According to PBEsol, CdSnN2 (cadmium tin nitride) [I41/amd] has a volume per atom of 12.9 Å³/atom.

At the LDA level, Ir2AlInO8 [P-1] shows a density of states within about 0.4 eV of the Fermi energy of 0.473 states/eV per atom.

According to HSE06, palmierite-type Ba3O8P2 has a volume per atom of 14.7 Å³/atom. Experimentally, it has a volume of 14.54 Å³/atom (diffraction).

According to HSE06, Lu5Ni2Ru4Y [I4/mmm] has a calculated band gap of 0.00 eV.

At the r2SCAN level, As6Ga4In3N [R3m] shows a ρ of 5.474 g/cm3, an average nearest-neighbor distance of 2.417 angstrom, a length of lattice vector a of 4.046 angstrom, a c of 69.77 angstrom and a ⟨dNN⟩ (N site, 4-fold coordination) of 2.323 angstrom.

At the HSE06+D3(BJ) level, C7H8S [P21] (+3.6% biaxial strain in the (010) plane) shows a calculated direct band gap of 4.697 eV and a hole effective mass (harmonic mean over directions) of 5.737 m_e.

At the DD-RSH-CAM level, In6O12W [R-3] ((10-10) in-plane biaxial strain of +2.4%, no out-of-plane cell relaxation) shows a calculated band gap of 3.87 eV.

At the r2SCAN level, Al2As7B3Ga2 [R3m] ((0001) in-plane biaxial strain of +3%, no out-of-plane cell relaxation) shows a strain energy of 21.08 meV atom⁻¹ and a mean in-plane stress σ∥ (positive = tensile) of 5.598 GPa.

At the DD-r²SCANH level, C7H6ClNO2 [P-1] (at 3 GPa) shows a calculated band gap of 5.86 eV.

At the SCAN level, As3GaIn5N3 [P3m1] shows a density of states within about 0.4 eV of the Fermi energy of 0.286 states/eV per atom.

According to r2SCAN, Ba2IrCuAl4 [Amm2] (-2.4% biaxial strain in the (100) plane) has a length of lattice vector a of 7.417 angstrom, a b-axis lattice constant of 4.133 angstrom, a c of 12.05 angstrom, a ρ of 5.739 g/cm3, an average nearest-neighbor distance of 2.692 angstrom and a smallest first-neighbour distance of iridium of 2.519 angstrom.

According to HSE06+D3, C4H5N3O2 [P1] (at 8 GPa) has a calculated direct band gap of 2.890 eV and a hole effective mass (harmonic mean over directions) of 1.326 m_e.

According to r2SCAN, F3TlYb [Pm-3m] (remark: 4f levels left out) has a calculated band gap of 4.84 eV.

According to r2SCAN, Al5As3In2P4 [R3m] has a hole effective mass (harmonic mean over directions) of 0.324 m_e.

According to LDA, NbMo3 [P21/m] (remark: doubtful: it includes the strain energy of another functional's geometry) has a formation energy of 0.29 eV atom⁻¹.

At the HSE06+D3 level, Xe (xenon) [P63/mmc] shows a ρ of 3.035 g/cm3, an average nearest-neighbor distance of 4.662 angstrom, a length of lattice vector a of 4.662 angstrom, a c of 7.633 angstrom and a min. NN distance for Xe of 4.662 angstrom. Measurements on Xe (P63/mmc) find a = 4.34 Å (film, 26 K). Measurements on Xe (fcc, Fm-3m) find a density of 3.78 g/cm³.

At the LDA level, BiCa2NbO6 [R3] (remark: doubtful: it includes the strain energy of another functional's geometry) shows a formation energy of -2.84 eV atom⁻¹.

According to MS0, Ca2AuO2Cl [R-3m] has a volume per atom of 19.3 Å³/atom.

At the optB88-vdW level, CuFeS2 (copper iron disulfide) [I-4] (uniaxially strained by +3% along [001]) shows a total magnetic moment per atom of 0.00 Bohr magnetons per atom.

At the PBEsol+D3(BJ) level, C14H12N2O4 [P-1] (remark: doubtful) shows a hole effective mass (harmonic mean over directions) of 5.326 m_e.

At the r2SCAN level, Ti2C [P-3m1] shows a length of lattice vector a of 3.059 angstrom, a c of 4.915 angstrom, a ρ of 4.491 g/cm3 and an average nearest-neighbor distance of 2.113 angstrom.

According to WC, NbSn [I4/mmm] has a density of states within about 0.2 eV of the Fermi energy of 0.758 states/eV per atom and a mean magnitude of the group velocity on the Fermi surface of 3.508 10⁵ m/s.

According to r2SCAN, CuBr2 (copper dibromide) [I-42d] has a calculated band gap of 0.00 eV.

At the HSE06 level, LiNbO3-type zinc metagermanate [R3c] ((11-20)-plane biaxial strain: -0.8%) shows a lowest photon energy hν with α ≥ 10 μm⁻¹ of 5.170 eV, a 589 nm reflectivity of 10.46 %, an optical constant n at 589 nm of 1.956, an extinction coefficient κ (λ = 589 nm) of 0.000, an optical constant n at 193 nm of 2.189 and an extinction coefficient κ (λ = 193 nm) of 0.283.